Simulation summary

formula & space group & measured & theory & result \\
\hline
AgAu(CN)4 & P2/c & - & r2SCAN shifted to the HSE06 gap & refractive index at 589 nm in a direction 49° from the a axis 1.68; refractive index n$_{b}$ at 589 nm 1.77; principal index of refraction at λ = 589 nm with vibration direction 29° from c 1.89 \\
CaCoPN & P4/nmm, No. 129 & - & r²SCAN & modulus of rigidity (G) 90.1 GPa; modulus of elasticity 224 GPa; Poisson's ratio σ 0.24; mass per unit volume 4.55 g/cm³; bulk modulus B 146 GPa; Ranganathan–Ostoja-Starzewski anisotropy index 0.21 \\
Hg$_{2}$TeI & Ima2, No. 46 & - & r2SCAN+rVV10 & σ$_{abs}$/V for a small spherical nanoparticle in water at λ = 400–700 nm 15 μm²/μm³; σ$_{abs}$/V for a small spherical nanoparticle in water at λ = 700–1350 nm 5.8 μm²/μm³ \\
Sc3Cu2Au & P-3m1 & - & r²SCAN & average atomic basin volume of scandium from Bader analysis 11.4 Å3; average atomic basin volume of copper from Bader analysis 21.8 Å3; average atomic basin volume of gold from Bader analysis 29.3 Å3 \\
C$_{3}$H$_{15}$Mo$_{3}$N$_{3}$S$_{4}$ & P$\bar{1}$, No. 2 & - & r2SCAN+rVV10 & ⟨q$_{Bader}$⟩(N) -1.14 e; ⟨q$_{Bader}$⟩(H) 0.18 e; ⟨q$_{Bader}$⟩(Mo) 1.14 e; ⟨q$_{Bader}$⟩(C) 0.30 e; ⟨q$_{Bader}$⟩(S) -0.91 e \\
FeCo$_{2}$ & I4/mmm, No. 139 & - & r²SCAN & closest Co–Co contact distance 2.42 Å; closest Fe–Fe contact distance 2.50 Å \\
ScMn2GeC & Cmcm & - & r²SCAN & absolute value of eQV_zz/h at the manganese nucleus 50.4 MHz; Mn NQR frequency ν$_{NQR}$ (highest line) 13.5 MHz; main component V$_{zz}$ of the EFG tensor at Ge -9.20 ×10²¹ V/m²; η of the EFG at Ge 0.17; absolute value of eQV_zz/h at the germanium nucleus 43.6 MHz; Ge NQR frequency ν$_{NQR}$ (highest line) 7.25 MHz \\
ScGaTe3 & Pnma & - & r2SCAN+rVV10 & number of electrons in occupied 3d states per Sc atom 1.7; occupied Sc 3d band centre relative to the VBM -2.30 eV; number of electrons in occupied 4s states per Ga atom 1.1; occupied Ga 4s band centre relative to the VBM -7.35 eV; number of electrons in occupied 4p states per Ga atom 2.0; number of electrons in occupied 5s states per Te atom 1.7 \\
NiIr$_{4}$Ga$_{5}$ & P4/mmm, No. 123 & - & r²SCAN & real part of the dielectric function at 633 nm -0.48; ε$_{2}$ at 633 nm 15 \\
HfNi$_{4}$Au & F$\bar{4}$3m, No. 216 & - & r²SCAN & mean atomic volume 12.8 Å³/atom \\
MnGa2I4Br4 & C2/m & - & r2SCAN+U+rVV10 & mean local plus induced spin moment per Mn atom 5 μB \\
MnAuSn & F$\bar{4}$3m, No. 216 & - & r²SCAN & B$_{0}$ 91 GPa \\
RuBiAs & P2$_{1}$/c, No. 14 & - & r²SCAN & interband contribution to ε$_{2}$ at 3 eV 21; interband contribution to ε$_{2}$ at 5 eV 10 \\
Fe$_{2}$NiCuN & P4/mmm, No. 123 & - & r²SCAN & number of electrons in occupied 3d states per Fe atom 6.6; occupied Fe 3d band center relative to the Fermi level -3.17 eV; number of electrons in occupied 3d states per Ni atom 8.8; occupied Ni 3d band center relative to the Fermi level -2.17 eV; number of electrons in occupied 3d states per Cu atom 9.8; occupied Cu 3d band center relative to the Fermi level -2.95 eV \\
C$_{14}$H$_{9}$LaN$_{2}$O$_{10}$ & P$\bar{1}$, No. 2 & - & r2SCAN+rVV10 & mean atomic volume 9.7 Å³/atom \\
cubic Li$_{3}$Sb & - & - & r²SCAN & electron band mass 0.36 m_e \\
Ni$_{5}$SnS & P4/mmm, No. 123 & - & r²SCAN & 450 nm reflectance 48 %; 550 nm reflectance 57 %; 633 nm reflectance 59 %; 650 nm reflectance 59 % \\
Zr$_{6}$Pd$_{5}$Au & C2/m, No. 12 & - & r²SCAN & average atomic basin volume of zirconium from Bader analysis 14.8 Å3; average atomic basin volume of palladium from Bader analysis 21.7 Å3; average atomic basin volume of gold from Bader analysis 24.1 Å3 \\
Cs$_{2}$CrPu$_{3}$O$_{12}$ & C2/m, No. 12 & - & r2SCAN+U & abs(m$_{spin}$) on Cr (SOC) 2.26 μB; abs(m$_{spin}$) on O (SOC) 0.11 μB; total spin magnetization with SOC 7.81 μB per formula unit \\
Rb3YF6 & Fm-3m & - & r²SCAN & r2SCAN gap without SOC 6.65 eV \\
LiNiO2 & C2/m & LiNiO2 (R-3m): band gap 0.4 eV (powder) & HSE06 & computed minimum direct band gap 2.60 eV \\
C$_{16}$H$_{24}$AgKN$_{4}$O$_{12}$ & I4/m, No. 87 & - & HSE06 & computed band gap 3.41 eV \\
CuAu$_{6}$Zn & P4/mmm, No. 123 & - & r²SCAN & heat of formation -0.07 eV atom⁻¹ \\
InBi & P4/nmm & - & r2SCAN+rVV10 & occupied Bi 6p band center relative to the Fermi level -2.43 eV \\